Computed values

| Compound | Space group | Case | experiment | Method | Remark | Calculated lowest direct bandgap [eV] |
|---|---|---|---|---|---|---|
| BaSrZr₂O₆ | Pmm2 | -1.5% biaxial strain in the (001) plane | - | r2SCAN meta-GGA | - | 4.253 |
| TlReS4 | I41/amd | at 3 GPa | - | HSE06@PBE | - | 1.472 |
| zincblende TiC | - | - | - | GW (G₀W₀@PBEsol) | - | 0.914 |
| C₃Si | P4̄m2 | +1% biaxial strain in the (001) plane | - | HSE06 hybrid DFT | - | 2.766 |
| Tl₂InGaSe₄ | I4̄2m | +3% uniaxial strain along [001] | - | HSE06@PBE | - | 1.266 |
| FeSi-type RuSi | - | +3% biaxial strain in the (001) plane, other dimensions held | unstrained RuSi (P213): band gap 0.26 eV (electrical transport) | DFT (PBEsol) | doubtful: the gap is so narrow that the bands may be crossed or inverted | 0.292 |
| Li₂TaSbO₆ | R3 | at 12 GPa | - | GW (G₀W₀@PBE) | - | 5.475 |
| Sc₂SeTe₂ | - | 2D form, -1.2% uniaxial strain in its plane, at right angles to a shortest lattice vector | - | HSE06 hybrid DFT | - | 1.871 |